We ran SCAN on Tl2Te5 (space group I4/m) and found that its computed bandgap energy is 0.40 eV.
When unstrained O4SiZr (body-centred tetragonal, I41/amd) is measured, the band gap is 6.5 eV (approximate experimental value). We ran HSEsol on O4SiZr (space group F-43m, cubic) (lattice parameters set to GeSiO4 values) and found that its computed bandgap energy is 6.68 eV.
We ran DFT (PBE) on MgCd2Zn2O5 (space group C2/m) and found that its computed bandgap energy is 0.28 eV.
We ran PBE+D3(BJ) on HgIPZn (space group Pmm2, orthorhombic) (-2% equibiaxial strain in (001)) and found that its computed bandgap energy is 1.19 eV.
We ran DFT (PBEsol) on Co2FeNi (space group P4/mmm, tetragonal) (+1.2% equibiaxial strain in (001)) and found that its computed bandgap energy is 0.00 eV.
When rhombohedral BiAlO3 (space group R3c) (-0.75% biaxial strain in the (0001) plane) is calculated with DFT (PBEsol), the computed bandgap energy is 2.79 eV.
We ran PBE+D3 on AlIn2P3 (space group P3m1, trigonal) (lattice parameters set to In2AlAs3 values) and found that its computed bandgap energy is 0.50 eV.
When Sc2S2Se (space group I-4m2) (at 6 GPa) is calculated with GW (G₀W₀@PBE) (remark: doubtful: the step to a band edge, which was taken from another method's bands, may not hold here), the computed bandgap energy is 1.26 eV.
When GeSSeSn (space group Pmc2_1, orthorhombic) (+2% equibiaxial strain in (001)) is calculated with TPSS, the computed bandgap energy is 0.70 eV.
When unstrained GaInO3 (β-Ga2O3 type, C2/m) is measured, the band gap is 3.3 eV (approximate). When GaInO3 (space group R32, rhombohedral) ([0001]–[1-100] shear strain: +1.5%) is calculated with DFT (PBEsol), the computed bandgap energy is 1.35 eV.
When AlBP2 (space group P3m1) is calculated with PBE+D3, the computed bandgap energy is 0.46 eV.
When Pb2SeSO6 (space group Pm) (+2% biaxial strain in the (010) plane) is calculated with optB86b-vdW, the computed bandgap energy is 3.02 eV.
We ran PW91 on Cd2MgO6Zn3 (space group Cm, monoclinic) (-2% equibiaxial strain in (100)) and found that its computed bandgap energy is 0.65 eV.
Experimentally, SnSSe (alloy, P-3m1) has a band gap of 1.59 eV (nanostructure, diffuse reflectance). When SnSSe (space group P-3m1) (+1.5% biaxial strain in the (0001) plane) is calculated with HSE06@PBE, the computed bandgap energy is 1.32 eV.
We ran HSE06 hybrid DFT on Na3AsP2H18 (space group P-3m1) (+1.5% biaxial strain in the (10-10) plane, other dimensions held) and found that its computed bandgap energy is 0.95 eV.
We ran DFT (PBE) on Al9NbTa2 (space group Fmmm, orthorhombic) (+1.6% axial strain along [001] at fixed cross-section) and found that its computed bandgap energy is 0.00 eV.
We ran revPBE on KNaH2S2 (space group Pm) and found that its computed bandgap energy is 3.13 eV.
When Cu2SiO4 (space group I41/amd) (+1.5% uniaxial strain along [001]) is calculated with DFT (PBE), the computed bandgap energy is 0.00 eV.
We ran DFT (PBE) on Ir3O8Rh (space group P2/m, monoclinic) and found that its computed bandgap energy is 0.00 eV.
In experiments on unstrained CdSe (hexagonal, P63mc), the band gap is 1.8 eV. We ran PBE+D3(BJ) on wurtzite CdSe (space group P6_3mc, hexagonal) (lattice parameters set to CdS values) and found that its computed bandgap energy is 0.90 eV.
We ran rSCAN on Al2O4Zn spinel (space group Fd-3m, cubic) and found that its computed bandgap energy is 4.76 eV.
When CdPbSeTe (space group R3m, rhombohedral) (+1.2% equibiaxial strain in (10-10)) is calculated with DFT (PBE) (remark: doubtful: the gap is so narrow that the bands may be crossed or inverted), the computed bandgap energy is 0.08 eV.
When AgInI4 (space group P-3m1) is calculated with DFT-LDA, the computed bandgap energy is 0.00 eV.
Experimentally, unstrained SZn (zinc blende, F-43m) has a band gap of 3.7 eV. When zinc-blende SZn ([001]–[110] shear strain: +0.75%) is calculated with GW (G₀W₀@PBE), the computed bandgap energy is 3.37 eV.